mBJ run on MgB4 (Pnma) finished: harmonic mean of the directional hole effective masses = 0.290 m₀
HSE06 run on TaNb₂SiC₄ (P3m1, trigonal), P3m1 order with 10% unlike pairs (remark: doubtful: it includes the strain energy of another functional's geometry) finished: energy measured from that of the P3m1 ordering with an unlike-pair fraction of 40% = 0.291 meV per atom
r2SCAN+D4 run on AlGaSe₂Te (R3m, rhombohedral), at 8 GPa finished: near-Fermi-level density of states (DOS, window half-width ≈ 0.2 eV) = 0.202 states/eV per atom
r²SCAN run on Cs₂AgRhCl₆ (Fm-3m, cubic) finished: heat of formation = -1.43 eV per atom
WC run on MgCd₄S₄Te (I-4m2, tetragonal) (remark: doubtful: it includes the strain energy of another functional's geometry) finished: heat of formation = -0.70 eV per atom
HSE06 run on cubic barium zirconate (Pm-3m, cubic) finished: theoretical energy gap = 4.75 eV [measured: band gap 4.74 eV (cubic perovskite, UV-visible transmittance)]
GGA-PBEsol run on In2HfBr2I4 (C2/m), -3% biaxial strain in the (100) plane finished: mean atomic volume = 34.5 Å³ per atom
r²SCAN run on MnPb₄ (Fmmm, orthorhombic), -2% biaxial strain in the (001) plane (remark: not the ground state) finished: theoretical energy gap = 0.00 eV
AM05 run on ScMnGe (Pnma, orthorhombic) finished: net magnetic moment μ = 0.00 μB/atom
SevenNet-0 (machine-learned potential) run on ZrFe₂B₄ (Immm, orthorhombic) (remark: without LO-TO splitting) finished: top zone-centre optical mode = 758 cm⁻¹
r²SCAN run on CsSe₃ (P-1, triclinic) finished: CBM effective mass = 1.06 m₀
DD-r2SCANH run on LiTlTiF₆ (P312, trigonal) finished: theoretical minimum direct band gap = 7.397 eV